Calculated properties

Calculations on full-Heusler AlMnCo2 with PBE yield an E_form of -0.34 eV per atom. In the lab, AlMnCo2 (alloy, Pm-3m) shows a formation enthalpy of -110.4 kJ/mol, or -0.2861 eV/atom (298 K, high-temperature direct synthesis calorimetry).